Simulation summary

compound	space group	system	theory	remark	average volume per atom [A^3/atom]	experiment
Nb3Cu	Pm-3n, #223	-	r2SCAN	-	17	-
MnWSe4	P2/c, #13	-	PET-OMat-S (machine-learned potential)	-	19	-
CaLa3Pt2Si2	P1, #1	-	r2SCAN	-	25	-
ScPtCuZn	F-43m, #216	-	HSE06	-	16	-
Y6Sc2O	Fm-3m, #225	-	PBEsol	-	26	-
Cu6Pb	R-3m	-	GFN1-xTB (tight binding)	doubtful: it relaxed to a cell whose proportions differ from the given one's by over 8%	16	-
InGaB2As4	P1, #1	ε_biax = +1.5% in the (001) plane	r2SCAN	-	19	-
InGa5PSb5	P3m1, #156	-	PBEsol	-	28	-
Y2Ga4AlBN8	Amm2, #38	-	r2SCAN	-	12	-
RhCo3	P-6m2, #187	-0.5% [0001] uniaxial strain	PBEsol	-	11	-
Ir7Sn	Fm-3m, #225	+1.6% [110] uniaxial strain	PBEsol	-	15	-
Ti5Sn3	P63/mcm	-	r2SCAN	-	19	volume = 19.13 Å³/atom (diffraction)
Sc5RuPd4	P4/mmm, #123	-	r2SCAN	-	18	-
Ga6AlBN4As4	P1, #1	ε_biax = -1.5% in the (001) plane	PBEsol	-	15	-
Ti2InN	P63/mmc	-2.4% uniaxial strain along [1-100]	r2SCAN	-	14	-
HfPdSb	P-62m, #189	ε_biax = +0.5% in the (0001) plane	PBEsol	-	19	-
Hf4SnS3Se7	P3m1, #156	-	PET-MAD-S 1.6+D3(BJ) (machine-learned potential)	-	24	-
Sc2HfZr3Zn6	I4mm, #107	ε_biax = +2% in the (001) plane	PET-OMat-S (machine-learned potential)	-	19	-
YLaAl4	F-43m, #216	-	PBEsol	-	21	-
SrLaScO4	I4mm, #107	-	WC	-	14	-
Nb2MnFeIr2Al2	P-4m2, #115	ε_biax = +0.75% in the (001) plane	r2SCAN	-	15	-
Sr3Ca3HfO8	C2/m, #12	+2% [001] uniaxial strain	CHGNet 0.3.0 (machine-learned potential)	-	17	-
WSSe	P-6m2, #187	-	rev-vdW-DF2	-	19	-
Hg5ZnS2Te4	Cm, #8	-	Stillinger-Weber (force field)	-	30	-